Computed values

| formula | space group | system | theory | result | expt. |
|---|---|---|---|---|---|
| W3CP2 | #155 | - | DFT (PBEsol) | mean atomic volume 13.0 Å³/atom | - |
| Rb2PtI6 (rubidium platinum iodide) | #225 | +3% equibiaxial strain in (001) | PET-MAD-S 1.6+D3(BJ) (machine-learned potential) | mean atomic volume 39.3 Å³/atom | unstrained Rb2PtI6 (Fm-3m): volume 39.20 Å³/atom (diffraction) |
| CoIrGeSi | #25 | - | MS2 | net spin moment 0.19 μB/atom | - |
| PbTiO3 (lead titanium oxide) | #38 | in the PbZrO3 lattice | GW (G0W0@PBE) | calculated direct band gap 4.438 eV | - |
| ordered NaTa0.5Nb0.5O3 | #148 | - | DFT (PBE) | a 5.549 Å; c 13.72 Å; crystal density 5.662 g cm⁻³; mean nearest-neighbour (NN) spacing 2.085 Å; shortest center-to-vertex distance in the Ta coordination polyhedron 1.996 Å; longest Ta bond length in the first coordination shell 1.996 Å | - |
| La-Pt compound LaPt | #63 | - | DFT (PBE) | mean atomic volume 25.7 Å³/atom | - |
| Ga3Al2Sb3Bi2 | #160 | - | PET-OMat-S (machine-learned potential) | lowest zone-centre optic mode frequency (negative when imaginary) 28.67 cm⁻¹ | - |
| ordered In0.5Ga0.5P0.5Sb0.5 | #25 | - | DFT (PBE) | mean atomic volume 28.1 Å³/atom | - |
| Zr5VC4 | P-3m1 | - | PET-OMat-S (machine-learned potential) | mean atomic volume 15.0 Å³/atom | - |
| Sn2CSi | #11 | - | DFT (PBEsol) | formation energy from the elements 0.47 eV per atom | - |
| Rb4SrNi3F12 (rubidium strontium nickel fluoride) | #166 | - | PBE+U | a 6.172 Å; c 31.28 Å | - |
| ZrAl3-type Pd3Tl | #139 | +0.5% equibiaxial strain in (110) | MS2 | elastic strain energy 0.472 meV per atom; ⟨σ∥⟩ (tension positive) 1.009 GPa | - |